Simulation summary

Compound; Space group; System; Theory; Remark; Result; expt.
IrInP6(221) surface; Pn-3; -; DFT-r2SCAN; -; surface energy 0.92 J/m2; -
Sr3Ge2As4; P-1; -; DFT-r2SCAN; -; "density 4.75 g/cm³; cohesive energy 3.64 eV/atom"; -
weberite Cd2Sb2O7; -; -; DFT-HSE06; -; theoretical band gap 2.60 eV; -
SnSiO4; I41/amd; -; r2SCAN, averaged at 300 K, over all directions; -; mean hole mass 2.43 mₑ; -
Y2Si2O7; P4_12_12; -; DFT-HSE06; -; theoretical band gap 6.97 eV; -
Mg3Se2S; I-4m2; neutral magnesium vacancy; r2SCAN+rVV10; -; change of the net moment by a vacancy 2 μB; -
Zr2N2Po; P-3m1; -; r2SCAN+rVV10; -; "shear modulus 68 GPa; Young's modulus 174 GPa"; -
Sb2TeSe3; P2_1/m; -; r2SCAN+rVV10; -; volume 29.2 Å³/atom; -
Cs2SrF4(111) surface; Cmce; -; r2SCAN+rVV10; -; surface energy 0.39 J/m2; -
CaNi4Sn2; I4/mcm; interstitial C; DFT-r2SCAN; -; "binding energy of one added C atom -1.68 eV; volume that one added C atom takes up 13.5 Å³; change of the cell's net moment with one C atom added 0.00 μB"; -
InGaZrSn4O13; C2/m; -; DFT-HSE06; -; formation energy -1.97 eV/atom; -
Au2CuAl(001) surface; Pmm2; -; DFT-PBEsol; -; surface energy 1.09 J/m2; -
Ta16W16O87Te; R3m; -; DFT-r2SCAN; -; theoretical band gap 1.71 eV; -
Sr3LaTa3O11(O2); P1; -; DFT-HSE06; -; theoretical least direct gap 4.94 eV; -
MoB2O6; P2/c; -; DFT-r2SCAN; -; "elongation of the equilibrium shape 1.11; flatness of the equilibrium shape 1.9; share of the equilibrium shape on its main form of face 42 %; mean surface energy of the equilibrium shape 0.20 J/m²; formation energy of a 5 nm particle -2.271 eV per atom; sphericity of the equilibrium shape 0.79"; -
PtIn(10-10) surface; P6_3/mmc; sites: 2; RPA, on RPBE's structures; -; "adsorption energy of H in the RPA -0.39 eV; adsorption energy of CO in the RPA -0.84 eV; adsorption energy of H less that of CO in the RPA 0.44 eV"; -
Zr5Al3C(10-10) surface; P6_3/mcm; -; DFT-r2SCAN; -; work function 4.59 eV; -
KBiSi2O4; P-3m1; -; DFT-r2SCAN; -; volume 20.0 Å³/atom; -
Cs2PtTe2S; P-1; -; DFT-r2SCAN; -; volume 37.8 Å³/atom; -
Mg4Mo6O15(100) surface; Fmm2; -; DFT-r2SCAN; may be polar; surface energy 1.21 J/m2; -
Si17O6N14; P2_1; compare: mixture; RPBE; -; "volume in RPBE 13.09 Å³ per atom; formation energy in RPBE -1.232 eV per atom"; -
BiTe; P-3m1; -; DFT-r2SCAN; -; formation energy -0.23 eV/atom; formation enthalpy -0.1762 eV/atom (298 K, EMF of concentration cells)
TiGa23Al8Sb32; Cmm2; -; DFT-HSE06; -; theoretical band gap 1.17 eV; -
KTaTeO6; Imma; -; DFT-HSE06; -; formation energy -1.98 eV/atom; -
AgCuMg4In2S8; Pm; -; DFT-r2SCAN; -; net magnetic moment 0.00 μB/atom; -
Li2NiZnSb2; Pna2_1; -; DFT-r2SCAN; -; net magnetic moment 0.00 μB/atom; -
Hf3Zr2Ti2N8; C2/m; -; DFT-r2SCAN; -; "density 8.74 g/cm³; energy above competing phases 46 meV/atom; cohesive energy 7.08 eV/atom; states at Fermi level 0.27 per eV per atom"; -
Rb2CaSbO3F3; R3m; -; DFT-r2SCAN; -; "density 4.56 g/cm³; energy above competing phases 113 meV/atom; cohesive energy 4.35 eV/atom"; -
YIn30MoSe40S8; P1; -; r2SCAN+rVV10; the magnetic order is undecided; net magnetic moment 0.04 μB/atom; -
HfTa2ZnC2; P63/mmc; -; DFT-r2SCAN; -; net magnetic moment 0.00 μB/atom; -
Y2HfN3(10-12) surface; P-3m1; -; DFT-r2SCAN; on (10−12), with the saddle 0.26 eV below the gas; barrier to splitting gaseous NH3 in r2SCAN 0.00 eV; -
Cd2O(SO4); C2/c; -; DFT-r2SCAN; -; volume 13.8 Å³/atom; -